Within r2SCAN, Nb4Ta3C2N5 in No. 160 (P = 8 GPa) is found to have a volume of 10.7 Å³/atom.

Within r2SCAN-L, CaPdO3 (calcium palladium oxide) in No. 194 is found to have a volume of 12.7 Å³/atom.

Within r2SCAN, ZrAu8 intermetallic in No. 139 is found to have a volume of 18.0 Å³/atom.

TcK2FCl5 in No. 107 was studied in r2SCAN, where its volume equals 24.7 Å³/atom.

Sc2ZnSb4 (scandium zinc antimonide) in No. 115 ((001) in-plane biaxial strain of +1.6%) was studied in vdW-DF2, where its volume equals 27.6 Å³/atom.

InVO4 (indium vanadium oxide) in No. 88 was studied in r2SCAN, where its volume equals 11.0 Å³/atom. As measured, InVO4 (Cmcm) has a volume of 13.53 Å³/atom (diffraction).

Within r2SCAN+D3(BJ), ZrW3S6Te2 in No. 44 (uniaxial strain ∥ [001]: -1%) is found to have a volume of 20.8 Å³/atom.

Within PBEsol, RbErS2 in R-3m (at 6 GPa) is found to have a volume of 23.5 Å³/atom. When RbErS2 (R-3m) at ambient pressure is measured, the volume is 26.67 Å³/atom (293 K, diffraction).